DFT results

At the BLYP level, L10 NbIr shows an average volume per atom of 17 Å3/atom. Measurements on it find a volume of 15.66 Å³/atom (diffraction).
According to PET-OMATPES (a learned potential that was trained on r²SCAN), at its own relaxed structure and not DFT's, GdPd (Cmcm, orthorhombic) has an average volume per atom of 23 Å3/atom. In experiments on it, the volume is 22.41 Å³/atom (diffraction).
At the SCAN level, Na2CdSnS4 (C2, monoclinic) shows an average volume per atom of 26 Å3/atom.
At the PBE0 level, huntite-type GdFe3(BO3)4 shows an average volume per atom of 10 Å3/atom. In the lab, it shows a volume of 9.87 Å³/atom (297 K, diffraction).